First-principles data

ordered Sc0.5In0.25Al0.25N [#25], Sn_Sc center (site 2 of 4), 25% Sn / DFT-PBEsol / calculated largest spacing between adjacent energy levels near the Fermi level: 1.127 eV / calculated HOMO-LUMO gap: 0.000 eV
Ga5NPAs3 [Cm] / DFT-HSE06 / calculated largest spacing between adjacent energy levels near the Fermi level: 0.664 eV / calculated HOMO-LUMO gap: 0.664 eV
BaLa2S4 [#122], Rb_Ba center, 1 in 4 / DFT-HSE06 / calculated largest spacing between adjacent energy levels near the Fermi level: 2.794 eV / calculated HOMO-LUMO gap: 0.000 eV / net μ_spin per cell: 1 Bohr magnetons / max. atomic spin moment m_s: 0.124 Bohr magnetons
RaCdSbF [P4/nmm], neutral Ra-on-Cd antisite, 32-atom cell / DFT-PBEsol / calculated largest spacing between adjacent energy levels near the Fermi level: 0.413 eV / calculated HOMO-LUMO gap: 0.413 eV
HgO [P3221], Cu substituting for Hg, 1 in 12 / HSE06+D3 / calculated largest spacing between adjacent energy levels near the Fermi level: 2.322 eV / calculated HOMO-LUMO gap: 2.322 eV / net μ_spin per cell: 1 Bohr magnetons / max. atomic spin moment m_s: 0.729 Bohr magnetons [measured: undoped HgO (Pnma): band gap 2.2 eV (at an unstated temperature)]
ordered W0.75Mo0.25Se0.5Te1.5 [#156], He_i^0 center, 36-atom cell / DFT-HSE06 / calculated largest spacing between adjacent energy levels near the Fermi level: 0.716 eV / calculated HOMO-LUMO gap: 0.716 eV
SrTaNO2 [#108] / DFT-HSE06 / calculated largest spacing between adjacent energy levels near the Fermi level: 2.771 eV / calculated HOMO-LUMO gap: 2.771 eV [measured: SrTaNO2 (alloy, I4/mcm): band gap 2.11 eV]
In7GaSe7S [Pm] / HSE06+D3(BJ) / calculated largest spacing between adjacent energy levels near the Fermi level: 1.240 eV / calculated HOMO-LUMO gap: 1.240 eV
cobalt phosphoselenide (CoPSe) [#29], As_P center, 1 in 8 / DFT-HSE06 / calculated largest spacing between adjacent energy levels near the Fermi level: 1.659 eV / calculated HOMO-LUMO gap: 1.659 eV
RbNaO [#129], V_Na^0 center, 24-atom cell / DD-r2SCANH (remark: doubtful: the run may have ended in a false, metastable or unconverged electronic or spin state) / calculated largest spacing between adjacent energy levels near the Fermi level: 3.609 eV / calculated HOMO-LUMO gap: 0.000 eV / max. atomic spin moment m_s: 0.240 Bohr magnetons
SiCl2 [Pnma] / HISS / calculated largest spacing between adjacent energy levels near the Fermi level: 3.233 eV / calculated HOMO-LUMO gap: 3.233 eV
Zn3AsBr2I [#6], V_Br^0 center (3-fold site), 28-atom cell / DFT-PBEsol / calculated largest spacing between adjacent energy levels near the Fermi level: 0.919 eV / calculated HOMO-LUMO gap: 0.000 eV
Ge6SSe4Te [#1], I_Te center, 1 in 4 / DFT-HSE06 / calculated largest spacing between adjacent energy levels near the Fermi level: 0.515 eV / calculated HOMO-LUMO gap: 0.000 eV
Na3VF6 [P21/c], Mg substituting for V, 1 in 4 / DFT-r2SCAN / calculated largest spacing between adjacent energy levels near the Fermi level: 2.724 eV / calculated HOMO-LUMO gap: 0.000 eV
stannite copper cadmium germanium selenide [#121], Ru_Cu center, 10% Ru / DFT-HSE06 / calculated largest spacing between adjacent energy levels near the Fermi level: 0.568 eV / calculated HOMO-LUMO gap: 0.568 eV / net μ_spin per cell: 3 Bohr magnetons / max. atomic spin moment m_s: 2.054 Bohr magnetons [measured: undoped Cu2CdGeSe4 (tetragonal stannite, I-42m): band gap 1.2 eV (single crystal, 300 K, optical absorption)]
ordered PbS0.375Se0.5Te0.125 [#123], Cl_Se center (site 2 of 2), 1 in 8 / PBE0 / calculated largest spacing between adjacent energy levels near the Fermi level: 0.400 eV / calculated HOMO-LUMO gap: 0.000 eV
InSe2, atomically thin sheet / HSEsol / calculated largest spacing between adjacent energy levels near the Fermi level: 1.296 eV / calculated HOMO-LUMO gap: 1.296 eV
Rb2NaRhBr6 [#164], V_Rb^0 center, 30-atom cell / DFT-HSE06 (remark: doubtful: the k-mesh, or the interpolation on it, may be too coarse) / calculated largest spacing between adjacent energy levels near the Fermi level: 1.537 eV / calculated HOMO-LUMO gap: 0.255 eV
B-niobium(V) oxide / DFT-HSE06 / calculated largest spacing between adjacent energy levels near the Fermi level: 4.074 eV / calculated HOMO-LUMO gap: 4.074 eV [measured: Nb2O5 (amorphous): band gap 3.4 eV]
Sr2Zn2Sb2O [P63/mmc], B substituting for Zn, 1 in 12 / LC-ωPBE (remark: doubtful) / calculated largest spacing between adjacent energy levels near the Fermi level: 1.656 eV / net μ_spin per cell: 0.500 Bohr magnetons / max. atomic spin moment m_s: 0.020 Bohr magnetons
MnAt2 [#12], V_At^0 center, 36-atom cell / B3PW91 (remark: doubtful: differences from other cells or methods may come from unequal k-meshes, smearings or other settings) / calculated largest spacing between adjacent energy levels near the Fermi level: 2.451 eV / net μ_spin per cell: 1 Bohr magnetons
ordered LiSn0.5Ge0.5S2 [#8], Sn_i^0 center, 32-atom cell / DFT-HSE06 / calculated largest spacing between adjacent energy levels near the Fermi level: 1.357 eV / calculated HOMO-LUMO gap: 1.357 eV
FeGaAl [#107] / r2SCANh / calculated largest spacing between adjacent energy levels near the Fermi level: 0.834 eV / calculated HOMO-LUMO gap: 0.834 eV
PbCO2Cl [#12], B_C center, 1 in 8 / GW (G0W0 from r2SCAN) / calculated largest spacing between adjacent energy levels near the Fermi level: 2.893 eV / calculated HOMO-LUMO gap: 2.893 eV